DFT results

HISS gives VNi3 (P6_3/mmc) (remark: doubtful: a missing or small moment may come from starting with too little spin, or none) an atomic volume of 10.6 Å³/atom. In the lab, VNi3 (I4/mmm) shows a volume of 11.31 Å³/atom (diffraction).
PET-OMat-S (machine-learned potential) gives CrTa4NbC6 (P2/m) an atomic volume of 11.0 Å³/atom.